Within GFN1-xTB (tight binding), 14H-CSi [P3m1] ((0001) in-plane biaxial strain of +2%) is found to have a direction-averaged hole mass m_h (harmonic mean) of 0.753 m0. Experiment gives unstrained CSi (4H, P63mc) a hole mass of 1 m_e (density-of-states).
OsRh3B8 [Amm2] was studied in LDA, where its ΔH_f equals -0.15 eV atom⁻¹.
tetragonal Nb4Ru5Ti [P4/mmm] was studied in r²SCAN, where its lattice constant a equals 3.061 Å, its lattice parameter c equals 16.54 Å, its density ρ equals 9.908 g/cm^3, its nearest-neighbor distance averaged over all atoms equals 2.714 Å, its min. Ti–1NN distance equals 2.645 Å and its largest Ti–ligand distance in the first coordination shell equals 2.645 Å.
Within LDA, CaC2 [R-3m] is found to have a V/N of 15.8 Å3/atom. When CaC2 (P-1) is measured, the volume is 16.32 Å³/atom (diffraction).
hexagonal AgF3Li2 [P63/mcm] was studied in WC, where its ΔH_f equals -2.31 eV atom⁻¹.
Within PBEsol, cubic PdSi [Pm-3m] is found to have a computed band gap E_g of 0.00 eV. As measured, PdSi (B31, Pnma) has a band gap of 0 eV (a metal, no gap).
orthorhombic ordered Zr0.25Ti0.75O2 [C222] was studied in PET-MAD-S 1.6+D3(BJ) (machine-learned potential), where its V/N equals 12.0 Å3/atom.
β-MnO2 [P42/mnm] was studied in revPBE, where its magnetic moment equals 0.00 Bohr magnetons per atom.
Within rev-vdW-DF2, orthorhombic NbO6Pb2Sc [Pmm2] is found to have a density ρ of 7.764 g/cm^3, a nearest-neighbor distance averaged over all atoms of 2.053 Å, a lattice constant a of 4.031 Å, a unit-cell edge length b of 8.110 Å, a lattice parameter c of 4.241 Å and an average Sc-site bond length (5 nearest neighbors) of 2.073 Å.
Within PBEsol, SrRuO3 [Cmcm] (at 5 GPa) is found to have a largest O–ligand distance in the first coordination shell of 2.019 Å and a dilatation ΔV/V of -2.783 %.
Sc2Y2AlN5 [R3m] (+2.25% biaxial strain in the (0001) plane) was studied in PBEsol, where its ε_⊥ (normal to the (0001) plane) equals -1.078 %.
monoclinic CN3NbW3 [Cm] ((001) in-plane biaxial strain of +3%) was studied in LDA, where its computed band gap E_g equals 0.00 eV.
orthorhombic Fe2MnNi2Pd3 [Pmmm] was studied in MACE-MPA-0 (machine-learned potential) (remark: not the ground state), where its frequency of the lowest Γ-point optical mode (negative values denote imaginary frequencies) equals 108.5 cm-1.
monoclinic Cr2K4O7Rb2 [P21/c] was studied in PBE+U, where its V/N equals 19.8 Å3/atom.
Within GW (G0W0 from PBEsol), trigonal C2SiTi [P3m1] ((0001) in-plane biaxial strain of +1%) is found to have a computed band gap E_g of 1.77 eV.
antiperovskite Ca3OPb (P = 2 GPa) was studied in PBEsol (remark: without LO-TO splitting), where its highest optical phonon frequency at Γ equals 310 cm-1.